## SnGeSSe (space group P2$_1$/m, monoclinic), -1% (001) biaxial strain
r2SCAN+rVV10 results
volume: 23.9 Å³/atom

## Mg2ZrTiO6 (space group R3), +3% biaxial strain in the (11-20) plane, other dimensions held
r2SCAN meta-GGA results
median energy of the optical transitions: 7.429 eV
energy relative to the unstrained cell: 21.61 meV/atom
mean in-plane stress, positive in tension: 10.35 GPa

## HgZn$_3$STe$_3$ (space group R3m, rhombohedral), (0001) plane strained biaxially by +1.5%, remaining dimensions unchanged
MS-B86bl results
remark: doubtful: the cell isn't fully relaxed
calculated band gap: 0.00 eV

## epsilon-Bi2O3 (space group Pccn)
DFT-LDA results
calculated smallest direct gap: 2.258 eV
lab value: Bi2O3 (β, tetragonal, P-421c): band gap = 2.58 eV

## zircon-type ScVO$_4$, -2.4% [001] uniaxial strain
HSE06 hybrid DFT results
mean transverse strain: 0.770 %

## Gd$_2$Pd$_6$In intermetallic (space group P-3m1, trigonal), -0.75% [0001] uniaxial strain
DFT (PBEsol) results
remark: doubtful
density of states within about 0.2 eV of the Fermi level: 0.387 states/eV per atom

## Sn5SSe8Te (space group P3m1)
rev-vdW-DF2 results
calculated band gap: 0.00 eV

## SrPbW2O8 (space group I-4)
DFT (PBEsol) results
energy of formation: -2.33 eV/atom

## Ti$_2$NbAl intermetallic (space group P4/mmm, tetragonal)
r2SCAN+SOC results
remark: doubtful: it includes the strain energy of another functional's geometry
energy of formation: -0.25 eV/atom

## AuInGeSe$_4$ (space group I-4, tetragonal)
GAM results
remark: without LO-TO splitting
top optical phonon: 244 cm-1

## lead telluride (PbTe) (space group Cmcm, orthorhombic)
DFT-LDA results
volume: 33.5 Å³/atom
lab value: PbTe (Fm-3m): volume = 33.90 Å³/atom (diffraction)

## LuAgCuAl (space group F-43m)
DFT-LDA results
volume: 16.4 Å³/atom

## Ga$_3$B$_3$As$_4$Sb$_2$ (space group P3m1, trigonal), -2.4% (0001) biaxial strain
r2SCAN meta-GGA results
remark: doubtful
mean in-plane stress, positive in tension: -4.271 GPa

## CoAuSn6 (space group R-3)
SevenNet-0 (machine-learned potential) results
shear modulus (Hill average): 9.16 GPa
Young's modulus (Hill average): 26.18 GPa
elastic constant C11: 78.43 GPa
elastic constant C12: 57.98 GPa
elastic constant C13: 52.64 GPa
elastic constant C33: 72.48 GPa

## NaInBiH (space group P63mc)
AM05 results
remark: doubtful: the gap is so narrow that the bands may be crossed or inverted
calculated band gap: 0.13 eV

## InSe2 (space group P-3m1)
HISS results
density of states within about 0.2 eV of the Fermi level: 0.481 states/eV per atom
mean Fermi velocity: 7.192 10⁵ m/s

## FeAl (space group Pnma)
rev-vdW-DF2 results
calculated band gap: 0.00 eV
lab value: FeAl (Pm-3m): band gap = 0 eV (metallic, no gap)

## Sn2Ta2O7 (space group C2/m), +1% biaxial strain in the (001) plane
revTPSS results
calculated band gap: 1.81 eV

## TiNi$_5$ intermetallic (space group P6$_3$/mmc, hexagonal)
DFT (PBEsol) results
density of states within about 0.4 eV of the Fermi level: 1.282 states/eV per atom
shear modulus (Hill average): 78.24 GPa
Young's modulus (Hill average): 209.2 GPa
energy relative to the Cmmm structure: 117.3 meV/atom
Poisson's ratio (Hill average): 0.337
longitudinal speed of sound in a polycrystal: 6.178 km/s

## La$_2$Pt$_2$CuAuZn$_4$ (space group P-4m2, tetragonal), +2.25% [110] uniaxial strain
DFT (PBEsol) results
volume: 18.9 Å³/atom

## Al$_5$Ga$_3$N$_4$As$_4$ (space group R3m, rhombohedral)
DFT (PBEsol) results
energy of formation: -0.41 eV/atom

## gallium aluminum selenide (Ga$_7$AlSe$_8$) (space group P3m1, trigonal)
r2SCAN+D3(BJ) results
elastic constant C13: 9.07 GPa
elastic constant C33: 32.86 GPa
elastic constant C44: 8.73 GPa
Poisson's ratio (Hill average): 0.241

## Rb$_2$MnFeC$_6$N$_6$ (space group Fm-3m, cubic), +0.5% [111] uniaxial strain
r2SCAN meta-GGA results
volume: 15.6 Å³/atom

## niobium titanium bismuth antimonide (Nb$_2$Ti$_2$BiSb) (space group I4mm, tetragonal)
r2SCAN meta-GGA results
elastic constant C33: 214.8 GPa
elastic constant C44: 16.35 GPa
Poisson's ratio (Hill average): 0.361

## InAl$_2$B$_2$As$_5$ (space group P1, triclinic), P1 chemical order, 63% hetero-pairs
WC results
remark: doubtful: it includes the strain energy of another functional's geometry
energy of formation: -0.10 eV/atom

## LaCsSe2 (space group R-3m)
r2SCAN meta-GGA results
hole mass (harmonic mean over directions): 0.694 m_e
shear modulus (Hill average): 18.92 GPa
Young's modulus (Hill average): 47.79 GPa
elastic constant C11: 62.13 GPa
elastic constant C12: 19.25 GPa

## hafnium titanium nitride (HfTi$_3$N$_2$) (space group P4mm, tetragonal), +2.25% [001] uniaxial strain
r2SCAN+SOC results
volume: 13.2 Å³/atom

## langasite-type La$_3$Ga$_5$SnO$_{14}$, -3% (0001) biaxial strain
HSE06 hybrid DFT results
volume: 12.8 Å³/atom
lab value: unstrained La3Ga5SnO14 (P321): volume = 13.19 Å³/atom (diffraction)

## Cu$_7$In intermetallic (space group Fm-3m, cubic)
GFN1-xTB (tight binding) results
remark: without LO-TO splitting
top optical phonon: 197 cm-1

## rubidium thallium indium chloride (RbTlIn$_2$Cl$_4$) (space group P2/m, monoclinic)
PET-OMat-S (machine-learned potential) results
volume: 35.0 Å³/atom

## In3Ga4AlP8 (space group Pm)
DFT (PBEsol) results
volume: 22.0 Å³/atom

## SrZrNi2Sb2 (space group R3m)
r2SCAN meta-GGA results
energy of formation: -0.77 eV/atom